Computed values

- trigonal ordered In0.25Ga0.75Te in P3m1, No. 156, +1% [1-100] uniaxial strain: PBE+D4 (remark: doubtful: the gap is so narrow that the bands may be crossed or inverted) theoretical E_g (direct) 0.167 eV
- MgFeTe2 in P-4m2: r²SCAN (remark: not the ground state) maximum local spin moment 3.445 μ_B
- ordered Hf0.5Zr0.5S2, 2D sheet, in-plane strain: +1.5%, biaxial: GGA-PBE VBM depth below vacuum 6.54 eV
- monoclinic ordered NiGe0.125Si0.875 in Cm, No. 8: MACE-MPA-0 (machine-learned potential) V/N 12.3 Å³/atom
- B3 ZrC: r2SCAN+rVV10 bulk elastic modulus 154 GPa; vs measured: ZrC (Fm-3m): bulk modulus = 206 GPa (298 K)
- Ge3CdS2Te2 in P4/mmm: PET-MAD-S 1.6 (machine-learned potential) V/N 23.9 Å³/atom
- high-temperature hexagonal CsCuCl3 in P6_3/mmc, No. 194, at p = 1.5 GPa: GGA-PBE density of states within about 0.2 eV of the Fermi energy 0.744 states/eV per atom, spin polarization near E_F -95.97 %, maximum local spin moment 0.527 μ_B; vs measured: CsCuCl3 (phase not stated) at ambient pressure: ordered moment = 0.58 μB (for Cu, 4.2 K, neutron diffraction)
- orthorhombic ordered ZnS0.2Se0.6Te0.2 in Imm2, No. 44: PET-OMAD-S (machine-learned potential) Voigt–Reuss–Hill shear modulus 28.01 GPa, isotropic Young's modulus in the Voigt–Reuss–Hill (VRH) scheme 72.96 GPa, VRH Poisson's ratio 0.302, v_L (polycrystal) 4.330 km s⁻¹, speed of sound (shear waves, polycrystal) 2.304 km s⁻¹, Debye temperature Θ_D from the average sound velocity 270.4 K
- TiSe2, sheet: GGA-PBEsol in-plane ⟨Y_2D⟩ 70.19 N/m
- monoclinic PdCrO2 in C2/m, No. 12, +3% [010] uniaxial strain: r²SCAN maximum local spin moment 2.804 μ_B; vs measured: unstrained PdCrO2 (delafossite, R-3m): ordered moment = 2.2 μB (single crystal, for Cr, 2 K, single-crystal neutron diffraction)
- tetragonal TiPd2Cd in P4/mmm, No. 123: MACE-MPA-0 (machine-learned potential) bulk elastic modulus 104 GPa
- PdTa2S4Se2, sheet: r²SCAN density of states within about 0.2 eV of the Fermi energy 0.126 states/eV per atom
- trigonal ordered MoS0.5Se1.5 in P-3m1, No. 164, P-3m1 site ordering, fraction of unlike pairs = 20%: rev-vdW-DF2 (remark: doubtful: it includes the strain energy of another functional's geometry) configurational energy (P3m1 ordering taken as zero) 1.099 meV atom⁻¹
- tetragonal Ba2Pd4PSi3 in P4mm, No. 99: PET-OMat-S (machine-learned potential) elastic stiffness c44 54.41 GPa
- KCd4P3 in R-3m: PET-OMat-S (machine-learned potential) ΔE_f -0.20 eV atom⁻¹
- tetragonal PbTiO3 in P4mm, No. 99: HSE theoretical E_g (direct) 3.902 eV
- InS in R3m: PBE+D3(BJ) bulk elastic modulus 30 GPa
- monoclinic K2Na3Ag3Se4 in Cm, No. 8: GGA-PBE (remark: doubtful) reciprocal of the direction-averaged inverse hole effective mass 0.851 mₑ
- tetragonal VZn2Ge in P4/mmm, No. 123, at the lattice parameters of HfZn2Ge: GGA-PBEsol mean NN distance 2.763 angstrom, mean distance d_avg of the 12 nearest atoms from the V site 2.819 angstrom
- rhombohedral ordered Hf0.5Zr0.5C in R-3m, No. 166, +1% (0001) biaxial strain: GGA-PBEsol (remark: without LO-TO splitting) maximum zone-center phonon frequency (no LO-TO splitting) 670 cm^-1
- cubic SnZrO3 in Pm-3m, No. 221: r²SCAN ΔE_f -2.52 eV atom⁻¹
- GeBiScTe4, sheet: r²SCAN mean NN distance 2.963 angstrom, vertical distance between the top and bottom atoms 10.67 angstrom, lattice constant a 4.269 angstrom, mean distance d_avg of the 6 nearest atoms from the Sc site 2.983 angstrom
- orthorhombic BeZnSeTe in Pmm2, No. 25, under biaxial strain of +3.6% in the (100) plane, other dimensions fixed: PBE+D3(BJ) (remark: doubtful) static k value 15.2
- tetragonal RuFe2Pd in P4/mmm, No. 123: GGA-PBEsol (remark: not the ground state) magnetization M 1.72 μB/atom